SevenNet-l3i5 (machine-learned potential) gives Rb2KTeH (P4/mmm) a G_VRH of 10.68 GPa, an aggregate Young's modulus Y (VRH) of 27.47 GPa, a c11 of 34.15 GPa, a c12 of 13.44 GPa, a c13 of 16.20 GPa and a c33 of 33.11 GPa. GGA-PBEsol predicts that WMoNiAl (F-43m) has a volume per atom of 14.0 Å³/atom. r²SCAN+D3(BJ)-ATM predicts that Ba2GaNbO6 (Fm-3m) (biaxially strained by +3% in the (111) plane) has a calculated Eg^dir of 3.510 eV. r²SCAN predicts that CsRbSrSe2O8 (R3m) has a volume per atom of 17.1 Å³/atom. TM predicts that KLiCdTe2 (P3m1) has a hole eff. mass (directional harmonic avg.) of 0.454 m_e. HSE predicts that InGaZnO4 (Imma) has a calculated Eg^dir of 3.388 eV. When InGaZnO4 (R-3m) is measured, the band gap is 3.27 eV (powder, optical gap). r²SCAN gives LiKMoO4 (I-4) a lowest zone-center optical phonon frequency (negative if imaginary) of 68.95 cm^-1, an ε∞ (isotropic average) of 2.360, a directionally averaged long-wavelength refractive index of 1.536 and a refractive index difference ne − no of 0.008. HSE predicts that In2S (R-3m) has a density of states N(E) averaged over approximately EF ± 0.2 eV of 0.289 states/eV per atom. HSE predicts that MgZnS2 (R3m) (-4.5% biaxial strain in the (0001) plane, other dimensions held) has a calculated Eg^dir of 3.996 eV. MACE-MPA-0 (machine-learned potential) predicts that HfSe (P63/mmc) has a volume per atom of 19.4 Å³/atom. DFT-LDA predicts that Ba2LaNbO6 (C2/m) (+2% uniaxial strain along [010]) has a calculated Eg^dir of 3.171 eV. HSE predicts that CdZn6S7 (R3m) has a calculated band-gap energy of 2.74 eV. GGA-PBEsol gives TiGeSi (Fdd2) a bulk resistivity at room temperature of 12.5 μΩ·cm. GGA-PBEsol gives RuGa2 (Fddd) (at 3 GPa) a volume per atom of 13.7 Å³/atom. PET-OMat-S (machine-learned potential) predicts that CuGa3Bi2Se2 (P-4m2) has a c44 of 28.10 GPa, a VRH Poisson's ratio of 0.293, a longitudinal acoustic velocity (polycrystalline average) of 3.351 km s⁻¹, a polycrystalline shear wave velocity of 1.813 km s⁻¹ and an elastic-constant Debye temperature TD of 198.4 K. GGA-PBEsol gives Ca2Cu (I4/mmm) a volume per atom of 27.2 Å³/atom.